HSE06 gives Ta2CrFe in Fm-3m (+3% biaxial strain in the (001) plane, other dimensions held) a density of states within about 0.2 eV of the Fermi level of 0.187 states/eV per atom, a mean Fermi velocity of 4.747 10⁵ m/s, an energy relative to the unstrained cell of 45.95 meV/atom and a mean in-plane stress, positive in tension of 16.21 GPa.
BLYP predicts that PbGeSi8 in R3m has a density of states within about 0.2 eV of the Fermi level of 0.104 states/eV per atom.
r2SCAN predicts that La2InSi in Fm-3m (on the lattice of La2InGa) has a density of states within about 0.2 eV of the Fermi level of 0.769 states/eV per atom, a mean Fermi velocity of 4.184 10⁵ m/s, a Drude plasma energy (mean over directions) of 4.053 eV and a resistivity times mean free path, ρλ (mean over directions) of 18.55 10⁻¹⁶ Ω m².
PBEsol+SOC predicts that Mo2Rh in Fd-3m has a density of states within about 0.2 eV of the Fermi level of 0.676 states/eV per atom.
PBEsol predicts that HfTaCd in P4/nmm (in the unit cell of HfTaAg) has a density of states within about 0.2 eV of the Fermi level of 0.686 states/eV per atom, a Drude plasma energy (mean over directions) of 4.309 eV, a Drude plasma energy (in the basal plane) of 4.774 eV, a Drude plasma energy (along c) of 3.185 eV, a resistivity times mean free path, ρλ (mean over directions) of 12.33 10⁻¹⁶ Ω m² and a resistivity times mean free path, ρλ (in the basal plane) of 10.25 10⁻¹⁶ Ω m².
rSCAN gives TaAuAl in I4mm a density of states within about 0.2 eV of the Fermi level of 0.515 states/eV per atom and a mean Fermi velocity of 4.241 10⁵ m/s.
SCAN gives Ag3Ga in Pm-3m a density of states within about 0.2 eV of the Fermi level of 0.305 states/eV per atom and a mean Fermi velocity of 11.71 10⁵ m/s.
r2SCAN predicts that L21 Co2MnSb (P = 1.5 GPa) has a density of states within about 0.2 eV of the Fermi level of 0.193 states/eV per atom, a mean Fermi velocity of 8.278 10⁵ m/s, a spin polarisation near the Fermi level of 99.88 % and a largest spin moment on one atom of 3.658 μB.
LDA gives Sr2CdCu in R3m a density of states within about 0.2 eV of the Fermi level of 0.696 states/eV per atom and a mean Fermi velocity of 4.888 10⁵ m/s.
r2SCAN gives Ba2Rh2Si3Ge3 in C2 (ε_[001] = -0.75%, uniaxial) a density of states within about 0.2 eV of the Fermi level of 0.400 states/eV per atom, an energy relative to the unstrained cell of 0.442 meV/atom and a uniaxial stress, positive in tension of -0.889 GPa.
HSE12+SOC gives Nb2WCN2 in Amm2 (sheared by +1.5% between the [010] and [001] axes) a density of states within about 0.2 eV of the Fermi level of 0.049 states/eV per atom, an energy relative to the unstrained cell of 1.775 meV/atom and a shear stress of 3.594 GPa.
PBEsol predicts that ScNb2B6 in P6/mmm has a density of states within about 0.2 eV of the Fermi level of 0.207 states/eV per atom, a shear modulus (Hill average) of 238.3 GPa, a Young's modulus (Hill average) of 553.0 GPa, an elastic constant C11 of 610.5 GPa, an elastic constant C12 of 85.99 GPa and an elastic constant C13 of 151.4 GPa.
PBEsol predicts that Au2B in Pnnm has a density of states within about 0.2 eV of the Fermi level of 0.325 states/eV per atom.
HSE06 gives SnGe3C2 in P3m1 (P = 7.5 GPa) a density of states within about 0.2 eV of the Fermi level of 0.125 states/eV per atom.
optB88-vdW predicts that VFeRhPt in Pmmm (ε_[001] = +1%, uniaxial) (remark: doubtful) has a density of states within about 0.2 eV of the Fermi level of 0.564 states/eV per atom, a mean Fermi velocity of 3.577 10⁵ m/s, a spin polarisation near the Fermi level of -70.03 % and a largest spin moment on one atom of 2.702 μB.
HSE06 gives Ca2PdAu in Fm-3m (-1% biaxial strain in the (110) plane) a density of states within about 0.2 eV of the Fermi level of 0.347 states/eV per atom, a mean Fermi velocity of 8.361 10⁵ m/s, an energy relative to the unstrained cell of 1.206 meV/atom and a mean in-plane stress, positive in tension of -0.860 GPa.
rev-vdW-DF2 gives Sc2GeSe in R-3m a density of states within about 0.2 eV of the Fermi level of 0.236 states/eV per atom and a mean Fermi velocity of 5.086 10⁵ m/s.
r2SCAN+rVV10 gives Mg2NbPd3 in P4/mmm (biaxial ε_∥ = +1%, (100) plane) a density of states within about 0.2 eV of the Fermi level of 0.399 states/eV per atom.
SCAN predicts that TiMo4 in R-3m has a density of states within about 0.2 eV of the Fermi level of 0.491 states/eV per atom.
rSCAN gives VRe in Pm-3m a density of states within about 0.2 eV of the Fermi level of 0.455 states/eV per atom and a mean Fermi velocity of 5.244 10⁵ m/s.
vdW-DF3-opt2 predicts that Ti2Zn3Ga in Pmm2 has a density of states within about 0.2 eV of the Fermi level of 0.634 states/eV per atom.
WC gives WNi2 in Immm a density of states within about 0.2 eV of the Fermi level of 0.605 states/eV per atom and a mean Fermi velocity of 4.137 10⁵ m/s.
As measured, unstrained TaC (Fm-3m) has a plasma energy of 7.9 eV (fit to optical phase data). LDA predicts that rock-salt tantalum carbide in Fm-3m (sheared by +0.75% between the [001] and [110] axes) has a density of states within about 0.2 eV of the Fermi level of 0.308 states/eV per atom, a mean Fermi velocity of 9.546 10⁵ m/s, a Drude plasma energy (mean over directions) of 8.328 eV, a resistivity times mean free path, ρλ (mean over directions) of 6.894 10⁻¹⁶ Ω m², an energy relative to the unstrained cell of 0.377 meV/atom and a shear stress of 1.498 GPa.
rVV10 gives ruthenium dioxide (RuO2) in P4_2/mnm a density of states within about 0.2 eV of the Fermi level of 0.618 states/eV per atom.